Calculated properties

r2SCAN predicts that Sc3Hf5N8 (space group R-3m) has a shear modulus of elasticity of 187 GPa and a modulus of elasticity in tension of 451 GPa.
phonons alone in r2SCAN, at 300 K predicts that magnesium nickel phosphide (MgNiP) (space group Pnma) has an electron mean free path λ at 300 K (r2SCAN) of 5.7 nm.
r2SCAN predicts that the (14-50) surface of lithium copper fluoride (Li3CuF6) (space group R-3) has a γ_surf of 0.5 J/m².
HSE06 gives ZnAlAsS (space group R3m) a calculated minimum direct band gap of 2.27 eV.
r2SCAN+U predicts that Na4Fe(P3O9)2·4H2O (space group P-1) (remark: the magnetic order is undecided) has a net magnetic moment μ of 0.1 μ_B/atom.
r2SCAN gives the (201) surface of Zr-Co-In compound Zr2Co2In (space group P4/mbm) a γ_surf of 1.8 J/m².
r2SCAN+rVV10 predicts that copper aluminum sulfide (CuAl2S4) (space group Fd-3m) has a D_calc of 3.40 g/cm³, a decomposition energy (negative if stable) of 38 meV per atom, a cohesive energy (E_coh) of 4.39 eV atom⁻¹ and a D(E_F) of 0.55 per eV per atom.
r2SCAN, for the best-conducting or the mean polarisation gives theta-Ni2Si (space group P63/mmc) (remark: above a zero of ε1 at 2.80 eV that is too damped to count) a lowest plasmon energy for the most conductive or the average polarisation of 19.81 eV.
r2SCAN, from the Fermi surface gives Sc4Ni3Ga (space group R-3m) an average plasma frequency ω_p of 4.35 eV.
r2SCAN predicts that lanthanum yttrium telluride (LaYTe3) (space group Pnma) has a calculated energy gap of 0.5 eV.
r2SCAN+D4 gives the (11-20) surface of cadmium arsenide (CdAs2) (space group P-3m1) a γ_surf of 0.3 J/m².
r2SCAN gives eta-MgZn2 an E_f of -0.2 eV atom⁻¹. Experimentally, it has a formation enthalpy of -32.7 kJ/mol (298 K, tin solution calorimetry).
G0W0@r2SCAN, with spin-orbit coupling where it matters, averaged at 300 K, over all directions predicts that schiavinatoite (NbBO4) has a mean G₀W₀ electron effective mass of 4.61 m_0.
PBEsol predicts that the (310) surface of hafnium titanium nitride (Hf4TiN4) (space group I4/m) has a γ_surf of 1.8 J/m².
r2SCAN+rVV10 gives the (112) surface of potassium strontium nitride (KSrN4) (space group C2/m) a γ_surf of 0.5 J/m².
HSE06 predicts that Cs2LiTmCl6 (space group Fm-3m) (remark: 4f levels left out) has a calculated energy gap of 6.6 eV.
strained cells' stresses (r2SCAN) gives LaAgOSe (space group P4/nmm) a P-wave modulus M as provided to AMSET of 123 GPa.
HSE06 with spin-orbit coupling gives wurtzite-derived Zn2PN3 a conduction-band-edge spin splitting calculated with HSE06 of 0.000 meV, an E_g (HSE06+SOC) of 4.06 eV, a HSE06 spin-splitting energy ΔE at the VBM of 2 meV, a HSE06 linear spin-splitting constant α_CBM of 0.00 eV Å, a HSE06 lowest direct band gap minus fundamental band gap, both including spin–orbit coupling of 0.79 eV and a HSE06 VBM valley splitting of 2 meV. When it is measured, the band gap is 3.7 eV (powder, diffuse reflectance).
r2SCAN gives the Pt-Ag compound PtAg8 (space group I4/mmm) an E_f of 0.0 eV atom⁻¹.
r2SCAN predicts that Lu3TaO7 (space group C2221) has a V/N of 13 A^3/atom.
DD-r2SCANH with spin-orbit coupling gives Cu2ZnSiSeS3 (space group Pc) a calculated energy gap of 2.9 eV.
r2SCAN predicts that AgPS3 (space group C2/m) has an incompressibility of 17 GPa.
HSE06 predicts that barium hafnium oxide (Ba2Hf7O16) (space group R-3) has a calculated minimum direct band gap of 5.94 eV, a D_calc of 9.15 g/cm³ and a decomposition energy (negative if stable) of 38 meV per atom.
Boltzmann equation in r2SCAN+U gives spinel Mn2TiO4 (space group Fd-3m) (temperature: 300, grain: 50) (remark: without scattering by spins) a κ_l,avg (300 K, phonon BTE, r2SCAN+U) of 11.06 W/(m K), a lowest directional κ_L at 300 K (r2SCAN+U, phonon BTE) of 11.06 W/(m K), a lattice thermal conductivity anisotropy κ_max/κ_min at 300 K (r2SCAN+U, BTE) of 1.00 and an orientationally averaged lattice contribution to the thermal conductivity for a crystallite size of 50 nm at 300 K (DFT+U, r2SCAN functional) of 5.2 W/(m K).